{"formula": "ScBi2FeO6", "sg": "R3, No. 146", "case": "ε_biax = +1% in the (0001) plane", "xc": "PBE", "volume [Å³/atom]": 13.8}
{"formula": "AsSbSeTe2", "case": "sheet", "xc": "HSE06", "ionization potential [eV]": 4.89}
{"formula": "MnFePdNi5", "sg": "Amm2, No. 38", "case": "(001) plane strained biaxially by +3%, remaining dimensions unchanged", "xc": "PBE", "magnetic moment [μB/atom]": 1.25}
{"formula": "InCl", "sg": "Cmcm", "case": "+1.2% uniaxial strain along [010]", "xc": "PBEsol", "volume [Å³/atom]": 27.7, "observed": "unstrained InCl (P213): volume = 29.56 Å³/atom (diffraction)"}
{"formula": "Ba2TaOsO6", "sg": "P4/mmm", "xc": "MACE-MPA-0 (machine-learned potential)", "lowest optical phonon at the zone centre (negative if imaginary) [cm⁻¹]": 91.53}
{"formula": "Pb6SiC3", "sg": "R3m, No. 160", "xc": "vdW-DF2", "volume [Å³/atom]": 26.3}
{"formula": "InTeI", "case": "two-dimensional structure, uniaxial strain of +1.5% parallel to the shortest primitive vector", "xc": "HSE06@PBE", "calculated smallest direct gap [eV]": 2.690}
{"formula": "TaSi3C4", "sg": "P3m1, No. 156", "case": "[11-20] axis strained uniaxially by +3%", "xc": "r²SCAN", "density of states within about 0.4 eV of the Fermi level [states/eV per atom]": 0.130, "energy relative to the unstrained cell [meV/atom]": 12.09, "uniaxial stress, positive in tension [GPa]": 11.37}
{"formula": "ordered Ge0.75Sn0.25", "sg": "P21/m, No. 11", "case": "(001) plane strained biaxially by +1.6%, remaining dimensions unchanged", "xc": "PBEsol", "density of states within about 0.2 eV of the Fermi level [states/eV per atom]": 0.142, "energy relative to the unstrained cell [meV/atom]": 5.166, "mean in-plane stress, positive in tension [GPa]": 2.062}
{"formula": "strontium cerate (SrCeO3)", "sg": "P3m1, No. 156", "case": "ε_biax = -3% in the (0001) plane", "xc": "PBEsol+U", "calculated band gap [eV]": 2.41}
{"formula": "HfO2", "sg": "P42/nmc", "xc": "PBE", "remark": "doubtful", "hole mass (harmonic mean over directions) [m_e]": 1.197}
{"formula": "Hf2ZrS6", "sg": "R-3, No. 148", "xc": "PBE", "electron effective mass [m_e]": 0.57}
{"formula": "Pb4SSeTe2", "sg": "Pm", "case": "at 0.5 GPa", "xc": "PBEsol", "hole mass (harmonic mean over directions) [m_e]": 0.344}
{"formula": "cubic perovskite strontium stannate", "xc": "B3LYP", "calculated band gap [eV]": 3.39, "observed": "SrSnO3 (perovskite, Pnma): optical gap = 4.06 eV"}
{"formula": "TiGe2O6", "sg": "C2, No. 5", "case": "ε_biax = -1% in the (010) plane", "xc": "PBE", "volume [Å³/atom]": 15.8}
{"formula": "Sn2Ge2SeSTe2", "sg": "Pm, No. 6", "case": "ε_biax = +3% in the (001) plane", "xc": "LDA", "remark": "doubtful", "energy relative to the unstrained cell [meV/atom]": 7.783}